First-principles data

formula; symmetry; system; functional; calculated widest gap near the Fermi level [eV]; calculated gap between filled and empty levels [eV]; measured
InGa2AlO6; Cm; -; HSE06@PBE; 3.524; 3.524; -
ordered Zr₀.₅Ti₀.₅O₂; #4; substitutional vanadium impurity at the Ti site, 1 in every 4 substituted; PBE; 1.644; 0.287; undoped Zr0.5Ti0.5O2 (alloy, Pbcn): band gap 3.65 eV (diffuse reflectance at room temperature)